{"formula": "ordered Sn0.75Si0.25O2", "sg": "R-3", "case": "(0001)-plane biaxial strain: -0.5%", "xc": "optB88-vdW", "volume [Å³/atom]": 10.6}
{"formula": "FeGeSi", "sg": "Ima2", "case": "+5.4% shear deformation between [001] and [100]", "xc": "PET-OMat-S (machine-learned potential)", "energy relative to the unstrained cell [meV/atom]": 7.165, "shear stress [GPa]": 3.138}
{"formula": "HfTa2NbO8", "sg": "Imm2", "case": "uniaxial strain ε = -1% along [010]", "xc": "GGA-PBEsol", "calculated band gap [eV]": 0.00}
{"formula": "Ta2Ti2CN", "sg": "Pm", "xc": "rev-vdW-DF2", "density of states within about 0.2 eV of the Fermi level [states/eV per atom]": 0.499}
{"formula": "In4SbAlN6", "sg": "P3m1", "xc": "GGA-PBEsol", "formation energy [eV/atom]": -0.01}
{"formula": "CaAgZn2", "sg": "Fm-3m", "xc": "MACE-MPA-0 (machine-learned potential)", "formation energy [eV/atom]": -0.18}
{"formula": "Ge2In2O5", "sg": "P-3m1", "xc": "rev-vdW-DF2", "density [g/cm³]": 6.152, "mean distance to the nearest neighbour [Å]": 2.252, "lattice constant a [Å]": 3.359, "lattice constant c [Å]": 12.56, "mean distance from the In site to its 3 nearest neighbours [Å]": 2.091}
{"formula": "ordered Mg0.5Cd0.5Te", "sg": "P3m1", "case": "pressurized to 4 GPa", "xc": "GLLB-SC", "electron effective mass [m_e]": 0.15}
{"formula": "IrCo", "sg": "R-3m", "xc": "GGA-PBEsol", "remark": "not the ground state", "magnetic moment [μB/atom]": 0.87}
{"formula": "ZrNBr", "case": "sheet, on the lattice of ZrNCl", "xc": "revPBE", "electron affinity [eV]": 4.47}
{"formula": "ZrNbSn2S4Se4", "sg": "P3m1", "xc": "rev-vdW-DF2", "volume [Å³/atom]": 23.7}
{"formula": "TaMoN2", "sg": "P3m1", "xc": "r²SCAN", "formation energy [eV/atom]": -0.78}
{"formula": "ordered Zr0.5Ti0.5O2", "sg": "P2/c", "xc": "GGA-PBEsol", "volume [Å³/atom]": 12.7}
{"formula": "Mo3ReS5Se3", "sg": "P3m1", "case": "+0.8% biaxial strain in the (0001) plane", "xc": "PBE+D3(BJ)", "magnetic moment [μB/atom]": 0.04}
{"formula": "In2GaAl2N5", "sg": "R3m", "xc": "GGA-PBEsol", "calculated smallest direct gap [eV]": 0.715}
{"formula": "MnGeO3", "sg": "R3c", "case": "at 2.5 GPa", "xc": "mBJ", "remark": "not the ground state", "largest spin moment on one atom [μB]": 4.538, "lab value": "MnGeO3 (orthopyroxene (enstatite type), Pbca) at ambient pressure: ordered moment 4.04 μB (for Mn, 4.2 K, second Mn sublattice, neutron diffraction)"}
{"formula": "In3P2As", "sg": "Imm2", "xc": "r²SCAN+D3(BJ)-ATM", "remark": "doubtful", "mean electronic relative permittivity": 10.46, "long-wavelength refractive index (mean over directions)": 3.234}
{"formula": "RuFe5Pt2", "sg": "Cmmm", "case": "+0.75% shear deformation between [100] and [010]", "xc": "GGA-PBE", "density of states within about 0.2 eV of the Fermi level [states/eV per atom]": 1.357, "spin polarisation near the Fermi level [%]": -4.44, "largest spin moment on one atom [μB]": 2.708, "energy relative to the unstrained cell [meV/atom]": 0.256, "shear stress [GPa]": 0.834}
{"formula": "WMoO6", "sg": "Cmm2", "case": "+1.5% uniaxial strain along [001]", "xc": "GGA-PBEsol", "calculated band gap [eV]": 0.79}
{"formula": "Mn2SbBr", "sg": "R3m", "case": "cell parameters taken from Mn2AsBr", "xc": "rev-vdW-DF2", "density of states within about 0.2 eV of the Fermi level [states/eV per atom]": 0.556, "mean Fermi velocity [10⁵ m/s]": 2.371, "largest spin moment on one atom [μB]": 2.939}
{"formula": "Ta2Nb2AsBi3", "sg": "C2", "case": "(001)-plane biaxial strain: +2%", "xc": "LDA", "lattice constant a [Å]": 5.322, "lattice constant b [Å]": 12.45, "lattice constant c [Å]": 5.161, "density [g/cm³]": 12.14, "mean distance to the nearest neighbour [Å]": 2.721, "shortest distance from Bi to its first shell of neighbours [Å]": 2.778}
{"formula": "MnNbSi2", "sg": "P21", "case": "uniaxial strain ε = -0.8% along [010]", "xc": "GGA-PBEsol", "magnetic moment [μB/atom]": 0.26}
{"formula": "antiperovskite Ca3PbO", "sg": "Pm-3m", "xc": "GGA-PBEsol", "bulk modulus [GPa]": 57}
{"formula": "SnMgO2", "sg": "P21/m", "xc": "r²SCAN", "electron effective mass [m_e]": 0.63}
{"formula": "ordered Sn0.5Ge0.5O2", "case": "ultrathin sheet, uniaxial strain of +1.6% parallel to the shortest primitive vector", "xc": "PET-MAD-S 1.6 (machine-learned potential)", "energy relative to the unstrained cell [meV/atom]": 2.808, "uniaxial stress, positive in tension [N/m]": 2.078}
{"formula": "InGaAlAs3", "sg": "Imm2", "xc": "GW (G0W0@PBE)", "calculated smallest direct gap [eV]": 0.970}
{"formula": "ordered TiGa0.5Al0.5", "sg": "Cmmm", "case": "uniaxial strain ε = +0.75% along [010]", "xc": "GGA-PBEsol", "volume [Å³/atom]": 15.5}
{"formula": "Hf2ZrNbO8", "sg": "Pmm2", "case": "(001)-plane biaxial strain: +2%", "xc": "GGA-PBEsol", "calculated band gap [eV]": 0.00}
{"formula": "TaNbS5", "sg": "Imma", "xc": "GGA-PBE", "longest distance from Ta to its first shell of neighbours [Å]": 2.654}
{"formula": "zinc-blende AlP", "case": "cell parameters taken from GaP", "xc": "PET-OMat-S+D3(BJ) (machine-learned potential)", "longitudinal speed of sound in a polycrystal [km/s]": 8.005, "transverse speed of sound in a polycrystal [km/s]": 4.463, "elastic Debye temperature [K]": 543.4, "lab value": "unstrained AlP (F-43m): Debye temperature 687 K (300 K)"}
{"formula": "InTe", "sg": "I4/mcm", "xc": "PET-MAD-S 1.6 (machine-learned potential)", "volume [Å³/atom]": 33.2, "lab value": "InTe (Fm-3m): volume 29.22 Å³/atom (diffraction)"}
{"formula": "ordered Ga0.5Al0.5As", "sg": "P3m1", "xc": "GFN1-xTB (tight binding)", "volume [Å³/atom]": 22.8}